compound, symmetry, case, functional, remark, highest zone-center phonon [cm⁻¹], lab value
rutile MoO2, P42/mnm, -, PET-OMat-S (machine-learned potential), without LO-TO splitting, 660, "MoO2 (monoclinic, P21/c): highest zone-centre phonon 740 cm⁻¹ (film, Raman spectroscopy)"
ZnTl2SnAs4, I-42m, keeping the ZnIn2SnAs4 lattice, GGA-PBEsol, without LO-TO splitting, 232, -
B11 TiAu, -, +1.6% [001] uniaxial strain, GGA-PBEsol, without LO-TO splitting, 287, -
Ba3Mg2Cu2As4, P-3m1, -, GGA-PBEsol, without LO-TO splitting, 281, -
MgTe, R-3m, "+2% [11-20] uniaxial strain, lateral dimensions fixed", r²SCAN+D3(BJ), without LO-TO splitting, 252, -
Ag4CuSi, P4/mmm, -, PET-OMat-S (machine-learned potential), without LO-TO splitting, 254, -
CdGaAsS, R3m, -, GGA-PBEsol, without LO-TO splitting, 309, -
AgI3, R-3m, -, r²SCAN, without LO-TO splitting, 132, -
CaLa2Hg3, P4/mmm, -, HSEsol, without LO-TO splitting, 158, -
Bi4As2Se3, P-3m1, -, r²SCAN+D3(BJ), without LO-TO splitting, 180, -
ScZr2ZnN, P4/mmm, -, GGA-PBEsol, without LO-TO splitting, 604, -
InAl3AsSb3, Cm, -, HSE, without LO-TO splitting, 349, -
epsilon-Ti2N, P42/mnm, "+1.5% uniaxial strain along [110], other dimensions held", HSE, without LO-TO splitting, 653, -
Rb4CdP2, R-3m, -, HSEsol, without LO-TO splitting, 351, -
La2NiP2, I4/mmm, ε_biax = +3% in the (100) plane, DFT-LDA, without LO-TO splitting, 413, -
MgLu2Zn, P4/mmm, keeping the MgLa2Zn lattice, r²SCAN, without LO-TO splitting, 160, -
L12 VPd3, -, -, HSE, not the ground state; doubtful; without LO-TO splitting, 205, -
Hf3Ru2Pd, P4/mmm, -, SevenNet-l3i5 (machine-learned potential), without LO-TO splitting, 153, -
Mn2FeAl, P4/mmm, -, GGA-PBEsol, without LO-TO splitting, 409, -
Sc3PtO, Pm-3m, -, MACE-MPA-0 (machine-learned potential), without LO-TO splitting, 390, -
V4NbC4, I4/m, -, GGA-PBEsol, without LO-TO splitting, 713, -
GeInSbSe, P3m1, keeping the GeGaSbSe lattice, SevenNet-0+D3(BJ) (machine-learned potential), without LO-TO splitting, 271, -
AgIr7, P4/mmm, -, SevenNet-0 (machine-learned potential), without LO-TO splitting, 185, -
BaSrZn2O2S2, P3m1, -, r²SCAN, without LO-TO splitting, 612, -